Computed values

GFN1-xTB (tight binding) run on 1T-Se2Ti, under -3.6% of biaxial strain in the (0001) plane (remark: doubtful: it relaxed to a cell whose proportions differ from the given one's by over 8%) finished: DOS within ~0.4 eV of EF = 0.709 states/eV per atom
DFT (r2SCAN) run on rock-salt CoH finished: DOS within ~0.4 eV of EF = 0.463 states/eV per atom, spin polarisation of the electronic states near the Fermi level = -58.20 %, largest local magnetic moment (spin contribution) = 1.435 μB; vs measured: ordered moment = 1.3 μB (powder, for Co)
DFT-PBEsol run on FePd (R-3m), Mn at the Fe position (MnFe), 25% Mn finished: DOS within ~0.4 eV of EF = 1.008 states/eV per atom, spin polarisation of the electronic states near the Fermi level = -53.28 %, total spin magnetic moment of the cell = 13.48 μB, largest local magnetic moment (spin contribution) = 3.393 μB
DFT-PBE run on InN4Ti3 (Pm-3m), neutral Ti-on-In antisite (TiIn), 32-atom cell finished: DOS within ~0.4 eV of EF = 0.396 states/eV per atom
DFT-PBE run on As2Fe2LiZn (P4mm), In at the Li position (InLi), 1 in 4 finished: DOS within ~0.4 eV of EF = 0.631 states/eV per atom
DFT (r2SCAN) run on ZnPb3 (Pm-3m) (remark: doubtful) finished: DOS within ~0.4 eV of EF = 0.493 states/eV per atom
DFT-PBEsol run on AgAuTi6 (Fm-3m), neutral Ag vacancy defect (VAg), 32-atom cell finished: DOS within ~0.4 eV of EF = 1.658 states/eV per atom
DFT-PBEsol run on VTaC2 (R-3m), W substituting for V, 25% W finished: DOS within ~0.4 eV of EF = 0.402 states/eV per atom